Calculated properties

SOGGA gives In5GaAs2Sb4 [#5] (+1.5% biaxial strain in the (001) plane) a lowest zone-center optical phonon frequency (negative if imaginary) of 38.86 1/cm.
HSE06 hybrid DFT predicts that KAuICl [Cm] (remark: doubtful: it includes the strain energy of another functional's geometry) has an enthalpy of mixing ΔH_mix from the R-3m end members KAuCl2 and KAuI2 of 7.807 meV per atom.
GGA-PBEsol gives ScTiAu2 [#51] (remark: doubtful) a magnetization M of 0.11 Bohr magnetons per atom.
PET-OMAD-S (machine-learned potential) gives Na [P63/mmc] a C44 of 2.73 GPa, a Poisson's ratio (Voigt–Reuss–Hill average) of 0.347, a vL (polycrystal) of 3.341 km s⁻¹, a S-wave velocity of the polycrystalline material of 1.618 km s⁻¹ and an elastic Debye temperature θD of 163.3 K. As measured, Na (P63/mmc) has a Debye temperature of 159 K (hcp, calorimetric, low-temperature limit). As measured, Na (Im-3m) has a Poisson's ratio of 0.34 and a transverse speed of sound of 1.7 km/s (293 K). As measured, Na (bcc, Im-3m) has a longitudinal speed of sound of 3310 m/s.
PET-OMat-S (machine-learned potential) gives Cu2SnSb2 [#166] a heat of formation of 0.14 eV/atom.
GGA-PBEsol gives HfRhCuZn [#119] (remark: without LO-TO splitting) a highest optical phonon frequency at Γ of 203 1/cm.
AM05 gives BeSiBiSb [Cc] a heat of formation of 0.23 eV/atom.
r2SCAN+rVV10 predicts that Zr2Ni2Si [#71] has a computed Eg of 0.00 eV.
PBEsol+D3(BJ) gives BaAg2Si2 [#139] an average volume per atom of 20.1 Å³ per atom.
GGA-PBEsol predicts that Al2CS [#122] has an effective mass of electrons of 0.32 mₑ.
MACE-MPA-0 (machine-learned potential) predicts that ScRh2NiB [P4/mmm] (-3% biaxial strain in the (110) plane) has an energy relative to the unstrained structure of 19.72 meV per atom and a direction-averaged in-plane stress σip (positive for tension) of -8.004 GPa.
DFT-LDA gives CdI2-type silicon(IV) sulfide (+1.5% biaxial strain in the (0001) plane) an average volume per atom of 17.8 Å³ per atom. In experiments on unstrained SiS2 (I-42d), the volume is 21.34 Å³/atom (diffraction).
r2SCAN meta-GGA predicts that CaMg2AsBi [#156] has a hole effective mass (harmonic mean over directions) of 0.227 mₑ.
GGA-PBEsol predicts that potassium hexafluorotantalate(V) [#166] has a total (electronic + ionic) dielectric constant of 10.0.
AM05 predicts that Ti2InN [R3m] has a heat of formation of -1.26 eV/atom.
SOGGA gives ordered Cd0.4Zn0.6Te [#119] an average volume per atom of 30.0 Å³ per atom.